Computed values

Formula & Space group & System & Method & Remark & Result & experiment \\
\hline
HfTiC2 & R-3m & - & r2SCAN & - & shear modulus μ 189 GPa; Young modulus 452 GPa & - \\
CuMn$_{2}$V$_{3}$(PO$_{4}$)$_{6}$(2$\bar{1}$0) surface & P1 & - & r2SCAN & may be polar & γ$_{surf}$ 0.61 J m⁻² & - \\
ordered AgGa$_{0.5}$Al$_{0.5}$S$_{2}$ & I$\bar{4}$ & - & HSE06 & - & mean atomic volume 21.6 Å^3/atom & - \\
defect chalcopyrite CdGa$_{2}$Te$_{4}$ & - & - & r2SCAN & - & heat of formation -0.47 eV atom⁻¹ & - \\
Ca$_{2}$PbSnTe$_{4}$ & P4/mmm & - & r2SCAN & - & shear modulus μ 25 GPa; Young modulus 63 GPa & - \\
FeCo$_{3}$ & Pm$\bar{3}$m & - & r2SCAN & - & bulk modulus B$_{0}$ 202 GPa & - \\
LaPS3 & Pna21 & - & r2SCAN & - & shear modulus μ 17 GPa; Young modulus 46 GPa & - \\
Ta$_{3}$Sn & Pm$\bar{3}$n & - & r2SCAN & - & net magnetic moment μ 0.00 μB/atom & - \\
MgCdGe2P4 & I-4 & - & HSE06 & - & calculated direct band gap 2.18 eV; calculated SOC-corrected band gap 2.17 eV & - \\
BaMg$_{2}$Al$_{2}$N$_{4}$ & Cm & - & r2SCAN & - & mean atomic volume 12.8 Å^3/atom & - \\
SrNiTeO6 & P312 & - & HSE06 & - & net magnetic moment μ 0.00 μB/atom & - \\
perovskite SmCrO$_{3}$ & - & - & r2SCAN+U & - & heat of formation -3.20 eV atom⁻¹ & - \\
LaSbS$_{3}$ & Pna2$_{1}$ & - & HSE06 & - & calculated VBM–CBM gap 0.71 eV & - \\
Sr$_{4}$HfO$_{6}$ & R$\bar{3}$c & - & HSE06 & - & calculated VBM–CBM gap 5.37 eV & - \\
Mg4VO5 & I4/m & start: r²SCAN & G0W0 from r2SCAN & - & G0W0 quasiparticle band gap (r2SCAN starting point) 3.58 eV; smallest same-spin direct gap from G0W0 on top of r²SCAN 3.58 eV; CBM spin splitting (G0W0, r²SCAN starting point) 0.00 eV; quasiparticle spin splitting of the VB edge in r²SCAN-based G_0W_0 0.00 eV & - \\
Heusler ScPd2Sn & Fm-3m & - & the RPA on formation and cohesion (on r2SCAN's orbitals) & - & RPA atomization energy per atom 4.54 eV atom⁻¹ & - \\
Bi$_{2}$MgTiO$_{6}$ & R3 & - & r2SCAN+rVV10 & - & shear modulus μ 50 GPa; Young modulus 129 GPa & - \\
Sc$_{3}$GaN & Pm$\bar{3}$m & - & r2SCAN & - & mean atomic volume 16.7 Å^3/atom & - \\
V$_{5}$Si$_{3}$N(10$\bar{1}$1) surface & P6$_{3}$/mcm & - & r2SCAN & - & γ$_{surf}$ 2.39 J m⁻² & - \\
AgGe & I4/mmm & - & r2SCAN & - & heat of formation 0.43 eV atom⁻¹ & - \\
ScV2O4 & I41/amd & - & r2SCAN+U & - & calculated VBM–CBM gap 0.00 eV & - \\
Ac$_{2}$PuO$_{6}$ & Pnnm & - & r2SCAN & - & density 7.31 g/cc; E$_{compound}$ − E$_{competing}$ phases 57 meV per atom; cohesive energy 6.30 eV atom⁻¹ & - \\
Bi$_{2}$O$_{3}$ & P$\bar{3}$m1 & - & AFQMC on cohesion (with the RPA's size correction) & - & AFQMC cohesive energy 3.87 eV atom⁻¹; correlation share of E$_{coh}$ 74.5 % & Bi2O3 (P21/c): cohesive energy = 3.61 eV per atom (heats of formation) \\
Mg$_{4}$SiS$_{6}$ & Cc & - & r2SCAN & - & mean atomic volume 21.6 Å^3/atom & - \\
ZrVCl6 & P-31m & wavelength: 589 & HSE06 with independent particles, at long wavelengths & - & n(0) (HSE06, IPA) 1.89; static birefringence Δn (HSE06, IPA) 0.271 & - \\
LaNiCl & R$\bar{3}$m & - & HSE06 & - & calculated direct band gap 0.68 eV; calculated SOC-corrected band gap 0.52 eV & - \\
SbSiTe3 & R-3 & - & diffusion Monte Carlo on cohesion (with LDA's fixed nodes, against r2SCAN+rVV10) & - & DMC correction to E$_{coh}$ -0.16 eV atom⁻¹ & - \\
tetragonal TlInSe$_{2}$ & - & - & r2SCAN+rVV10 & - & density 7.09 g/cc; E$_{compound}$ − E$_{competing}$ phases -51 meV per atom; cohesive energy 3.25 eV atom⁻¹ & density = 7.18 g/cm³ (tetragonal, single crystal, 293 K) \\
MnP-type ZrTe & Pnma & - & r2SCAN+rVV10 & - & mean atomic volume 24.5 Å^3/atom & volume = 24.20 Å³/atom (293 K, diffraction) \\
Hg$_{3}$BeS$_{4}$ & I$\bar{4}$2m & - & r2SCAN & - & heat of formation -0.44 eV atom⁻¹ & - \\
ScGeSe$_{3}$ & R$\bar{3}$ & - & a calculation of effective masses (r2SCAN on HSE06+D3's structure, without spin-orbit coupling) & - & minimum directional electron effective mass 0.64 m_e; electron DOS mass 4.16 m_e; energy separation to the next conduction band at the CBM 0.85 eV; minimum CB to CB+1 separation ΔE$_{min}$ around the CBM 0.78 eV; splitting between the spin-up and spin-down conduction band minima 0.00 eV; mean hole effective mass m$_{h}$* 1.14 m_e & - \\
double perovskite Ca$_{2}$NiWO$_{6}$ & - & - & r2SCAN+U & - & mean atomic volume 11.5 Å^3/atom & volume = 11.50 Å³/atom (diffraction) \\